{"compound": "monoclinic zirconium tantalum carbide (Zr5Ta3C4)", "space_group": "Cm, No. 8", "method": "PBEsol", "volume [Å³/atom]": 15.5}
{"compound": "monoclinic Fe4NiInGa intermetallic", "space_group": "Cm, No. 8", "method": "PET-OMat-S (machine-learned potential)", "volume [Å³/atom]": 13.1}
{"compound": "tetragonal Pd3Al intermetallic", "space_group": "P4/mbm, No. 127", "method": "EAM (force field)", "remark": "doubtful", "volume [Å³/atom]": 15.2}
{"compound": "Hf3TiSe8", "space_group": "P-3m1", "method": "r2SCAN+D3(BJ)", "volume [Å³/atom]": 24.3}
{"compound": "orthorhombic B10N8AsP", "space_group": "C222, No. 21", "method": "GFN1-xTB (tight binding)", "volume [Å³/atom]": 7.1}
{"compound": "Tc2PdPtO8", "space_group": "P-1", "method": "r2SCAN", "volume [Å³/atom]": 10.9}
{"compound": "In", "space_group": "I4/mmm", "method": "PBEsol", "volume [Å³/atom]": 25.5, "lab value": "volume 25.49 Å³/atom (diffraction)"}
{"compound": "monoclinic CoPS", "space_group": "P21/c, No. 14", "method": "LDA", "volume [Å³/atom]": 12.8}
{"compound": "orthorhombic strontium indium gallium oxide (SrInGaO4)", "space_group": "Imma, No. 74", "method": "PBEsol", "volume [Å³/atom]": 13.7}
{"compound": "orthorhombic ZrCoGa2 intermetallic", "space_group": "Cmcm, No. 63", "method": "MACE-MPA-0 (machine-learned potential)", "volume [Å³/atom]": 15.4}
{"compound": "tetragonal RuNi8 intermetallic", "space_group": "I4/mmm, No. 139", "method": "r2SCAN", "volume [Å³/atom]": 11.0}
{"compound": "orthorhombic titanium tantalum silicide (TiTa2Si6)", "space_group": "C222, No. 21", "method": "r2SCAN", "volume [Å³/atom]": 14.3}
{"compound": "tetragonal Fe5Ir intermetallic", "space_group": "P4/mmm, No. 123", "method": "SevenNet-l3i5 (machine-learned potential)", "remark": "doubtful: it relaxed to a cell whose proportions differ from the given one's by over 8%", "volume [Å³/atom]": 12.1}
{"compound": "orthorhombic magnesium nickel hydride (MgNi2H3)", "space_group": "Cmce, No. 64", "method": "PET-OMat-S (machine-learned potential)", "volume [Å³/atom]": 7.8}
{"compound": "hexagonal lanthanum rhodium germanide (La2Rh3Ge)", "space_group": "P63/mmc, No. 194", "method": "r2SCAN", "volume [Å³/atom]": 19.0}
{"compound": "tetragonal LaYMg4Cd2 intermetallic", "space_group": "P4/mmm, No. 123", "method": "r2SCAN+D3(BJ)", "volume [Å³/atom]": 23.4}
{"compound": "monoclinic Mg4Y3Cu2 intermetallic", "space_group": "C2/m, No. 12", "method": "PET-OMAD-S (machine-learned potential)", "volume [Å³/atom]": 23.2}
{"compound": "CaSb", "space_group": "P63/mmc", "method": "r2SCAN", "volume [Å³/atom]": 32.6}
{"compound": "CaLaAuZn", "space_group": "F-43m", "method": "PBEsol", "volume [Å³/atom]": 24.3}
{"compound": "monoclinic barium zinc nickel oxide (Ba3ZnNi2O6)", "space_group": "C2, No. 5", "method": "PET-OMat-S+D3(BJ) (machine-learned potential)", "volume [Å³/atom]": 17.0}
{"compound": "LaNbO4", "space_group": "P2/c", "method": "HSE06", "volume [Å³/atom]": 13.7, "lab value": "LaNbO4 (C2/c): volume 13.85 Å³/atom (diffraction)"}
{"compound": "Mg5Pt2", "space_group": "C2/c", "method": "SevenNet-l3i5 (machine-learned potential)", "volume [Å³/atom]": 19.6}
{"compound": "orthorhombic scandium sulfide (Sc2S3)", "space_group": "Fddd, No. 70", "method": "PBEsol", "volume [Å³/atom]": 20.5}
{"compound": "rhombohedral In5GaNP4As", "space_group": "R3, No. 146", "method": "r2SCAN", "volume [Å³/atom]": 23.2}
{"compound": "HfZrTiIn", "space_group": "Pmmm", "method": "BEEF-vdW", "volume [Å³/atom]": 20.9}
{"compound": "rhombohedral Ta6V7 intermetallic", "space_group": "R-3m, No. 166", "method": "r2SCAN", "volume [Å³/atom]": 15.6}
{"compound": "rhombohedral CoPt2Cu intermetallic", "space_group": "R3m, No. 160", "method": "r2SCAN", "volume [Å³/atom]": 13.6}
{"compound": "IrCo3Si2", "space_group": "Pmc21", "method": "PBEsol", "volume [Å³/atom]": 11.2}
{"compound": "trigonal ZrTa3W8 intermetallic", "space_group": "P3m1, No. 156", "method": "PBEsol", "volume [Å³/atom]": 17.3}
{"compound": "monoclinic Ba5SrPd4Cd4 intermetallic", "space_group": "C2/m, No. 12", "method": "r2SCAN", "volume [Å³/atom]": 31.9}
{"compound": "KRhS2", "space_group": "C2/m", "method": "PBEsol", "volume [Å³/atom]": 19.7}
{"compound": "CrB-type NdPt", "method": "PBEsol", "volume [Å³/atom]": 22.9, "lab value": "volume 23.51 Å³/atom (diffraction)"}